Pd8Rh in I4/mmm | PBEsol | volume 14.4 Å³/atom
GaAuMg2Sr in I4mm, (1 0 0) slab, 6.6 Å thin film | HSEsol | calculated electronic band gap 0.00 eV
CuPS in Pnma, (0 1 0) slab, 7.1 Å thin film | LDA | IP 5.39 eV
HBiSe2O6, neutral vacant Se site (site 1 of 2) in a sheet, simulation box of 30 atoms | HISS (remark: doubtful) | electron affinity (EA) 2.81 eV
AgYCa2 in P4mm, (1 1 0) slab, 10.3 Å thin film | HSE06 | WF 2.95 eV
magnesium thioaluminate in I-42m | TM | volume 21.3 Å³/atom; vs experimental value: MgAl2S4 (Pnma): volume 19.10 Å³/atom (diffraction)
Co3PtPd2 in C2/m, (100) surface, 16.4 Å film | r2SCAN+rVV10 | near-Fermi-level density of states (DOS, window half-width ≈ 0.2 eV) 0.889 states/eV per atom | spin polarization near EF -70.26 % | maximum atom-resolved spin moment 2.200 μ_B
Ca4OCl6 in P63mc, N on the O site, 1/4 substitution | LDA (remark: doubtful: it includes the strain energy of another functional's geometry) | substitution energy 5.94 eV
ZrS2I2, Cl on the I site in a sheet, 1/12 substitution | HSE12 | electron affinity (EA) 4.23 eV
ordered Zr0.5Ti0.5TaN2 in Pmm2 | r2SCAN | near-Fermi-level density of states (DOS, window half-width ≈ 0.4 eV) 0.357 states/eV per atom
PdBi2 in Fm-3m, Mg on the Bi site, 1/16 substitution | r2SCAN | near-Fermi-level density of states (DOS, window half-width ≈ 0.4 eV) 0.404 states/eV per atom
ordered PbS0.75Se0.25 in Fmm2, In on the Pb site (next to 5 S and 1 Se), 1/16 substitution | PBEsol | calculated electronic gap between occupied and empty levels 0.000 eV
YMn2Si2 in I4/mmm, (100) surface, 5.8 Å film | PBEsol | magnetic moment 0.79 μB/atom
Hg3SSe2 in Cc | PBEsol | volume 27.6 Å³/atom
GaFeCsF6 in P312 | r2SCAN | volume 18.0 Å³/atom
Pd2MoGe3 in Pmc21 | HSE06 (remark: doubtful: it includes the strain energy of another functional's geometry) | enthalpy of formation -0.44 eV per atom